Zr3TiO8 (P-43m) by DFT-HSE06 -> theoretical lowest direct band-gap energy E_dir 5.168 eV
Ga2Al3N5 (R3m) by GW (G0W0@r2SCAN) -> theoretical lowest direct band-gap energy E_dir 4.516 eV [measured: Ga2Al3N5 (alloy, P63mc): band gap = 5.0 eV (film, 10 K, band-edge photoluminescence peak)]
RbAgTiF6 (P312) by DFT-HSE06 -> theoretical lowest direct band-gap energy E_dir 4.949 eV, G_Hill 7.67 GPa, E_VRH 20.46 GPa, elastic constant C11 43.58 GPa, elastic constant C12 29.66 GPa, elastic constant C13 11.97 GPa
Sr6STeSe4 (C2/m) by DFT-HSE06 -> theoretical lowest direct band-gap energy E_dir 3.393 eV
CsRb3K2As2 (P3m1), at 1 GPa by r2SCAN+D3(BJ) -> theoretical lowest direct band-gap energy E_dir 0.584 eV
ZrSn3S8 (R-3m), on the lattice of ZrSn3Se8 by HSE06+D3(BJ) -> theoretical lowest direct band-gap energy E_dir 1.340 eV
RbH (P63/mmc), on the lattice of CsH by RS-DDH -> theoretical lowest direct band-gap energy E_dir 5.410 eV [measured: unstrained RbH (Fm-3m): optical gap = 4.91 eV (at an unstated temperature, by optical transmission)]
TiGeO4 (Cmmm), in the HfGeO4 lattice by DD-PBE0 -> theoretical lowest direct band-gap energy E_dir 2.314 eV
CsRb2Ir3S6 (Cm), +2% biaxial strain in the (001) plane, other dimensions held by DD-RSH-CAM -> theoretical lowest direct band-gap energy E_dir 2.811 eV
lithium indium disulfide (R3m) by DFT-HSE06 -> theoretical lowest direct band-gap energy E_dir 1.787 eV [measured: LiInS2 (Pna21): band gap = 3.57 eV (298 K)]
SrMgTe2 (R-3m) by TASK -> theoretical lowest direct band-gap energy E_dir 4.061 eV
Cu2PbO2 (C2/c) by r2SCAN+rVV10 -> theoretical lowest direct band-gap energy E_dir 0.934 eV [measured: band gap = 1.7 eV (powder, optical measurement)]
InGaN2 (P3m1) by TASK -> theoretical lowest direct band-gap energy E_dir 1.207 eV [measured: In0.5Ga0.5N (alloy, wurtzite, P63mc): band gap = 1.75 eV (film, 295 K, optical absorption)]
Sr2AuSb (Amm2) by DFT-HSE06 (remark: doubtful) -> theoretical lowest direct band-gap energy E_dir 0.359 eV
CsCuC2 (P4/mmm) by DFT-HSE06 -> theoretical lowest direct band-gap energy E_dir 2.935 eV
rhombohedral lanthanum gallium oxide, under 15 GPa by DFT-HSE06 -> theoretical lowest direct band-gap energy E_dir 6.334 eV [measured: LaGaO3 (Pnma) at ambient pressure: band gap = 4.4 eV]